{"compound": "V3W5", "space_group": "Im-3m", "method": "MS-B86bl", "remark": "doubtful: it includes the strain energy of another functional's geometry", "formation enthalpy [eV atom⁻¹]": -0.1}
{"compound": "manganese selenide", "space_group": "P6₃/mmc", "system": "up-up-down-down magnetic structure", "measured": "MnSe (NaCl type, Fm-3m): band gap 2.5 eV", "method": "r²SCAN", "remark": "doubtful: it relaxed to a cell whose proportions differ from the given one's by over 8%", "computed energy band gap [eV]": 0.8}
{"compound": "FeIrMgSn", "space_group": "F4̄3m", "method": "rSCAN", "formation enthalpy [eV atom⁻¹]": -0.1}
{"compound": "GeC", "space_group": "R3m", "method": "GFN1-xTB (tight binding)", "average volume per atom [Å³ per atom]": 12}
{"compound": "Al₅AuMn₄", "space_group": "P4/mmm", "method": "PBEsol", "average volume per atom [Å³ per atom]": 13}
{"compound": "AlBN₂", "space_group": "Pca2₁", "method": "TPSS", "hole effective mass (harmonic mean over directions) [m_e]": 0.643}
{"compound": "Au₆BiIn₅", "space_group": "R32", "system": "ε_[11̄00] = +1.5%, uniaxial", "method": "r2SCAN+SOC", "average DOS within approximately ±0.4 eV of the Fermi level [states/eV per atom]": 0.357}
{"compound": "Mo₁₃TaW₂", "space_group": "P4/mmm", "method": "PBEsol", "G_VRH [GPa]": 129.2, "Hill-averaged Young's modulus [GPa]": 336.5, "elastic tensor component C11 [GPa]": 492.6, "elastic tensor component C12 [GPa]": 179.3, "elastic tensor component C13 [GPa]": 178.2, "elastic tensor component C33 [GPa]": 493.4}
{"compound": "AsGa₄In₃P₆", "space_group": "R3m", "system": "biaxial ε∥ = +2%, (0001) plane", "method": "HSE06", "cell parameter a [angstrom]": 4.096, "c-axis lattice parameter [angstrom]": 68.41, "theoretical density [g/cm3]": 4.431, "mean nearest-neighbour distance [angstrom]": 2.440, "distance from gallium to the closest atom in its first coordination shell [angstrom]": 2.362, "maximum distance from Ga to its first-shell neighbors [angstrom]": 2.493}
{"compound": "HfPd8", "space_group": "I4/mmm", "method": "AM05", "average volume per atom [Å³ per atom]": 15}
{"compound": "β-cristobalite silica", "space_group": "I4̄2d", "system": "biaxial ε∥ = +2.4%, (100) plane", "measured": "unstrained SiO2 (amorphous, fused silica): band gap 9.0 eV (298 K)", "method": "SCAN+rVV10", "computed energy band gap [eV]": 6.2}
{"compound": "P₆PtSr", "space_group": "C2/m", "method": "r²SCAN", "hole effective mass (harmonic mean over directions) [m_e]": 0.387}
{"compound": "In₃Se₄", "space_group": "R3̄m", "system": "1 GPa", "measured": "In3Se4 (layered rhombohedral, R-3m) at ambient pressure: a = 3.964, c = 39.59 Å", "method": "r2SCAN+D3(BJ)", "cell parameter a [angstrom]": 3.977, "c-axis lattice parameter [angstrom]": 37.69, "theoretical density [g/cm3]": 6.372, "mean nearest-neighbour distance [angstrom]": 2.715, "distance from indium to the closest atom in its first coordination shell [angstrom]": 2.640, "maximum distance from In to its first-shell neighbors [angstrom]": 2.815}
{"compound": "As₂NiRuTi₂", "space_group": "I4̄2d", "method": "r²SCAN", "conduction-band effective mass [m_e]": 1.07}
{"compound": "CoLa₃O", "space_group": "Pm3̄m", "method": "HSE06", "remark": "doubtful: it includes the strain energy of another functional's geometry", "formation enthalpy [eV atom⁻¹]": -1.1}
{"compound": "Pt₃S₅Se", "space_group": "R3", "method": "optB88-vdW", "computed smallest valence-to-conduction band gap at the same k-point [eV]": 0.773}
{"compound": "Bi₆S₂Te₇", "space_group": "C2/m", "system": "biaxial ε∥ = -4.5%, (100) plane", "method": "r2SCAN+D3(BJ)", "theoretical density [g/cm3]": 7.301, "mean nearest-neighbour distance [angstrom]": 2.945, "distance from bismuth to the closest atom in its first coordination shell [angstrom]": 2.733, "maximum distance from Bi to its first-shell neighbors [angstrom]": 3.262, "lattice strain perpendicular to the (100) planes [%]": 10.72}
{"compound": "Ge₂Se₃", "space_group": "R3̄", "method": "HSE06", "average DOS within approximately ±0.2 eV of the Fermi level [states/eV per atom]": 0.454}
{"compound": "Cl₈OPSb", "space_group": "Pnma", "system": "1 GPa", "measured": "Cl8OPSb (Pnma) at ambient pressure: volume 26.86 Å³/atom (diffraction)", "method": "r2SCAN+D3(BJ)", "average volume per atom [Å³ per atom]": 24}
{"compound": "Zn5S3Se2", "space_group": "R3m", "method": "r2SCANh", "computed smallest valence-to-conduction band gap at the same k-point [eV]": 2.645}
{"compound": "ordered PbZnS₁.₅Te₀.₅", "space_group": "Amm2", "system": "at the lattice parameters of Pb₂Cd₂S₃Te", "method": "GLLB-SC", "hole effective mass (harmonic mean over directions) [m_e]": 0.918}
{"compound": "Au₂Ni₅Sn", "space_group": "I4/mmm", "method": "HSE06", "average DOS within approximately ±0.2 eV of the Fermi level [states/eV per atom]": 0.309}
{"compound": "FePd₂Sc₄Zn", "space_group": "R3̄m", "method": "PET-OMat-S (machine-learned potential)", "bulk modulus B [GPa]": 91}
{"compound": "arsenic pentaselenide", "space_group": "C2/m", "measured": "As2Se5 (amorphous, glass): density 4.53 g/cm³", "method": "rev-vdW-DF2", "theoretical density [g/cm3]": 5.138, "mean nearest-neighbour distance [angstrom]": 2.504, "cell parameter a [angstrom]": 12.89, "cell parameter along the b axis [angstrom]": 3.690, "c-axis lattice parameter [angstrom]": 8.172, "∠(a, c) of the conventional cell [degrees]": 115.1}
{"compound": "CSi₇", "space_group": "Pm", "system": "10 GPa", "method": "LDA", "average DOS within approximately ±0.2 eV of the Fermi level [states/eV per atom]": 0.107}
{"compound": "NSiY₃", "space_group": "Cmcm", "system": "biaxial ε∥ = +1%, (001) plane", "method": "r²SCAN", "average DOS within approximately ±0.2 eV of the Fermi level [states/eV per atom]": 0.808, "ΔE vs. the undeformed cell [meV per atom]": 2.144, "mean biaxial stress (tension positive) [GPa]": 1.647}
{"compound": "NbMn8Ru3", "space_group": "P3m1", "method": "PBEsol", "cell parameter a [angstrom]": 4.621, "c-axis lattice parameter [angstrom]": 7.570, "theoretical density [g/cm3]": 9.912, "mean nearest-neighbour distance [angstrom]": 2.385}
{"compound": "AgAl₂Ba", "space_group": "R3̄m", "method": "PET-OMat-S (machine-learned potential)", "lowest optical-branch frequency at the BZ center (negative for an imaginary mode) [cm⁻¹]": 64.58}
{"compound": "KOS₂V₂", "space_group": "P4/mmm", "method": "r²SCAN", "theoretical density [g/cm3]": 3.378, "mean nearest-neighbour distance [angstrom]": 2.391, "cell parameter a [angstrom]": 3.934, "c-axis lattice parameter [angstrom]": 7.021, "mean distance between the potassium site and the 22 closest atoms [angstrom]": 3.725}
{"compound": "Ag₄Nb₃", "space_group": "I4/mmm", "method": "r²SCAN", "formation enthalpy [eV atom⁻¹]": 0.3}
{"compound": "Ba₃Ge₂Si₂", "space_group": "Immm", "system": "3 GPa", "method": "PBEsol", "average DOS within approximately ±0.2 eV of the Fermi level [states/eV per atom]": 0.564}
{"compound": "Co₈MoV", "space_group": "P4/m", "method": "PBEsol", "elastic tensor component C13 [GPa]": 192.5, "elastic tensor component C33 [GPa]": 333.8, "elastic tensor component C44 [GPa]": 164.9, "largest single-site spin moment (m_max) [μ_B]": 1.082, "polycrystalline Poisson's ratio ν (Hill average)": 0.289, "longitudinal sound speed in the polycrystalline material [km s⁻¹]": 6.382}